Calculations on hexagonal CaCo2 in P6_3/mmc with r2SCAN yield a crystallographic density Dx of 5.54 g/cm³, an E_hull (compound itself excluded from the hull) of 188 meV atom⁻¹, a cohesion energy of 3.66 eV atom⁻¹ and a total DOS at the Fermi energy of 0.73 per eV per atom.
With r2SCAN, we obtain for monoclinic GaNaO6Ti2 in Pm (NM calculation) a formation energy of -2.79 eV atom⁻¹.
Calculations on orthorhombic B4Mo3Ta2 in Pmmn (NM calculation) with PBE yield a crystallographic density Dx of 11.17 g/cm³, a cohesion energy of 7.27 eV atom⁻¹ and a total DOS at the Fermi energy of 0.45 per eV per atom.
With r2SCAN, we obtain for hexagonal BBeTi in P6_3/mmc an average volume per atom of 9.7 A^3/atom.
Calculations on Rb2NaAu3Bi2 in P2/m with r²SCAN+rVV10 yield a shear modulus μ of 10.2 GPa and a Young modulus of 26.7 GPa.
With r2SCAN, we obtain for orthorhombic Mo2O11Pa2 in Cmm2 an average volume per atom of 19.5 A^3/atom.
With r2SCAN, we obtain for orthorhombic C2RhU in Pmmn (NM calculation) an average volume per atom of 12.3 A^3/atom.
With r2SCAN, we obtain for K2Li4Mn3S6 in Cmm2 a crystallographic density Dx of 2.48 g/cm³, an E_hull (compound itself excluded from the hull) of 71 meV atom⁻¹ and a cohesion energy of 3.68 eV atom⁻¹.
Calculations on tetragonal Bi2Li2Na3Pd in P-4m2 with r2SCAN yield an average volume per atom of 21.4 A^3/atom.
Calculations on monoclinic CuINa2O6 in P2_1/c with r2SCAN yield a calculated minimum direct band gap of 0.57 eV.
With r²SCAN+U, we obtain for Mn3Fe2O8 in C2/m a formation energy of -1.79 eV atom⁻¹.
Calculations on rhombohedral CaH3Li in R-3c with r2SCAN yield a formation energy of -0.57 eV atom⁻¹.
With PBE, we obtain for monoclinic LiMg2MnO4 in C2/m a highest magnetic moment on any atom of 3.35 μB, a volume magnetization μ0M of 0.63 T, an absolute spin polarisation at the Fermi level of 100 % and an E(lowest non-FM order) − E(FM) of 77 meV per magnetic atom.
Calculations on rhombohedral InIr2LuS6 in R3 with HSE06 yield a calculated minimum direct band gap of 1.92 eV.
Calculations on hexagonal CuGa3Ni2Zr3 in P-62m with r2SCAN yield an incompressibility of 146 GPa.
Calculations on NiZr3Te6 in P-1 with r2SCAN yield a formation energy of -0.94 eV atom⁻¹.
Calculations on triclinic CrLa2MnO6 in P-1 with a test of r²SCAN's magnetic order (no splitting calculated) yield a mean altermagnetic spin-splitting energy calculated with the HSE06 hybrid functional of 0.000 eV.
Calculations on Rb2Ag2HfS4 in C222 with HSE06 yield a calculated minimum direct band gap of 3.42 eV.
In the lab, BaGe2P2 (P42mc) shows a volume of 24.66 Å³/atom (diffraction). Calculations on tetragonal BaGe2P2 in P4_2mc with PBE yield an average volume per atom of 25.5 A^3/atom.
With r2SCAN, we obtain for monoclinic F2MnNa2O4S in C2/c a crystallographic density Dx of 3.25 g/cm³, an E_hull (compound itself excluded from the hull) of 2 meV atom⁻¹ and a cohesion energy of 4.39 eV atom⁻¹.
Calculations on monoclinic CsIrO8P2 in C2/m with r²SCAN linear response, Monte Carlo yield a T_N (linear response) of 35 K.
Calculations on rhombohedral C2ScTa in R-3m with PBE yield a magnetic moment of 0.00 μ_B/atom.
With r2SCAN, we obtain for GdBO3 in Pnma a shear modulus μ of 56 GPa and a Young modulus of 148 GPa.
With PBE, we obtain for RbLuTiO4 in P21/m an average volume per atom of 14.5 A^3/atom.